Formula	Space group	System	observed	Method	Remark	Result
HgCdSnSe2S2	C2, no. 5	-	-	PET-OMAD-S (machine-learned potential)	without LO-TO splitting	highest optical phonon frequency at Γ 327 cm⁻¹
La3CrSnO8	Cmcm	-	-	PBE+U	-	formation enthalpy -3.06 eV/atom
manganese selenide (MnSe)	P6_3/mmc, no. 194	ε_[0001] = +0.5%, uniaxial	-	PBEsol	without LO-TO splitting	highest optical phonon frequency at Γ 194 cm⁻¹
In2NSb	P3m1	-	-	LDA	-	lowest optical-branch frequency at the BZ center (negative for an imaginary mode) 34.17 cm⁻¹
Ti3Nb2Ru5	P2/m, no. 10	ε_[100] = +0.8%, uniaxial	-	r2SCAN	-	cell volume per atom 15.0 Å^3/atom
bismuth niobate (BiNbO4)	P-4m2, no. 115	-	-	PBE	doubtful: it includes the strain energy of another functional's geometry	formation enthalpy -1.88 eV/atom
antifluorite potassium selenide	Fm-3m, no. 225	+3% isotropic strain within the (001) plane	-	PBEsol	-	total energy per atom referenced to zero strain 6.687 meV atom⁻¹; average in-plane stress (tensile positive) 0.968 GPa
FeB-type hafnium monosilicide	-	ε_[100] = +2%, uniaxial	HfSi (Pnma): a = 6.889, b = 3.772, c = 5.223 Å (diffraction, on the paper's own axes); unstrained HfSi (Pnma): density = 10.28 g/cm³ (X-ray)	r2SCAN	-	cell parameter a 6.999 angstrom; lattice parameter b 3.740 angstrom; c-axis lattice parameter 5.205 angstrom; mass density 10.07 g/cm³; nearest-neighbor distance averaged over all atoms 2.570 angstrom; shortest bond length from Hf to its first coordination sphere 2.694 angstrom
ordered BiSbS1.5TeSe0.5	-	nanosheet	-	PBEsol	doubtful	valence band maximum below the vacuum level 5.13 eV
ordered PtGe0.5Si0.5	Pmn2_1, no. 31	[001]–[100] shear strain: +1.2%	-	PBEsol	-	computed E_gap 0.00 eV
ordered In0.5Ga0.5S0.75Se0.25	P3m1, no. 156	-	-	PBE+D3(BJ)	-	cell volume per atom 24.5 Å^3/atom
NaAlTe2	I4/mcm, no. 140	(001) biaxial strain, ε∥ = -1.5%, ε⊥ = 0	-	PBEsol	-	average electron effective mass 0.28 mₑ
Al6PN5	P31m, no. 157	-	-	PBE0	-	computed Eg (direct) 5.096 eV
WC-type molybdenum mononitride	P-6m2, no. 187	ε_[1-100] = -1%, uniaxial	-	PET-MAD-S 1.6 (machine-learned potential)	-	total energy per atom referenced to zero strain 0.971 meV atom⁻¹; σ (uniaxial, tension positive) -3.186 GPa
ordered CdS0.5Se0.25Te0.25	P3m1, no. 156	-	-	PBE	-	compression modulus 45 GPa
BN	P-6m2	+4.5% biaxial strain in the (0001) plane	-	rev-vdW-DF2	-	lowest optical-branch frequency at the BZ center (negative for an imaginary mode) 57.22 cm⁻¹
fcc Sb	Fm-3m	-	-	LDA	-	DOS within ~0.2 eV of EF 0.682 states/eV per atom; average Fermi velocity 14.09 10⁵ m/s
TaMo	R-3m, no. 166	-	-	LDA	doubtful: it includes the strain energy of another functional's geometry	total energy with respect to the Cmmm-ordered phase -18.88 meV atom⁻¹
ScAlP2	P3m1, no. 156	at 4 GPa	-	LDA	-	computed E_gap 1.45 eV
AuCuNiSn	F-43m, no. 216	-	-	PBEsol	-	DOS within ~0.2 eV of EF 0.466 states/eV per atom; average Fermi velocity 7.080 10⁵ m/s
rock-salt vanadium nitride	Fm-3m, no. 225	-	volume = 8.79 Å³/atom (diffraction)	PBE	-	cell volume per atom 8.7 Å^3/atom
Sc2La	Fd-3m, no. 227	-	-	PET-OMAD-S (machine-learned potential)	-	formation enthalpy 0.30 eV/atom
ordered Sn0.5Ge0.5O	P4/nmm, no. 129	+1.5% isotropic strain within the (001) plane	-	rVV10	-	computed E_gap 1.20 eV
CdZn2S2Se	Imm2, no. 44	-	-	PBEsol	-	mh* (harmonic average over directions) 0.285 mₑ
Ti3MoN2	Imm2, no. 44	ε_[001] = -1.5%, uniaxial	-	PBEsol	-	DOS within ~0.2 eV of EF 0.696 states/eV per atom; total energy per atom referenced to zero strain 1.836 meV atom⁻¹; σ (uniaxial, tension positive) -3.011 GPa
ordered AlAs0.5Sb0.5	R3m, no. 160	-	-	HSEsol	-	computed Eg (direct) 1.002 eV
TaMoIrAg	Pmm2, no. 25	-	-	PET-OMat-S (machine-learned potential)	-	lowest optical-branch frequency at the BZ center (negative for an imaginary mode) 59.50 cm⁻¹
HfTiO4	P21/c	-	-	PBEsol+U	-	computed Eg (direct) 2.472 eV
HfSnCl8	P2, no. 3	-	-	HSE06	-	computed E_gap 3.73 eV
WSSe	-	nanosheet, uniaxial strain of +2% parallel to the shortest primitive vector	-	vdW-DF-C09	-	mh* (harmonic average over directions) 0.457 mₑ; total energy per atom referenced to zero strain 4.673 meV atom⁻¹; 2D uniaxial stress σ (positive in tension) 2.430 N/m
Sr2CP2Cl2	C2/m, no. 12	-1% isotropic strain within the (001) plane	-	PBE0@PBE	-	computed Eg (direct) 3.058 eV
BeCd2HgS4	Pmm2, no. 25	-	-	PBEsol	-	formation enthalpy -0.58 eV/atom